DFT results

- Al$_3$GaN$_3$Sb [Amm2, no. 38]: DFT (LDA) (remark: doubtful: it includes the strain energy of another functional's geometry) enthalpy of formation -0.75 eV atom⁻¹
- Ti$_3$C$_2$Ge MAX phase, +1.6% (0001) biaxial strain, out-of-plane dimension fixed: DFT (r2SCAN) intrinsic resistivity at 300 K 19.0 μΩ·cm; vs measured: unstrained Ti3C2Ge (P63/mmc): resistivity = 26 μΩ cm (295 K)
- Ga$_2$NiRhLa [I$\bar{4}$m2, no. 119], lattice fixed to that of SrRhNiGa$_2$: DFT (r2SCAN) basal-plane ρ$_e$-ph at room temperature 68.01 μΩ·cm, phonon contribution to the c-axis resistivity at room temperature 24.69 μΩ·cm, λ$_{ep}$ 0.686, electronic MFP λ$_e$ (T = 300 K) 3.734 nm
- chalcopyrite CuBSe$_2$ [I$\bar{4}$2d, no. 122], +1.5% biaxial strain parallel to (001): DFT (PBEsol) (remark: doubtful) static ε$_r$ 10.9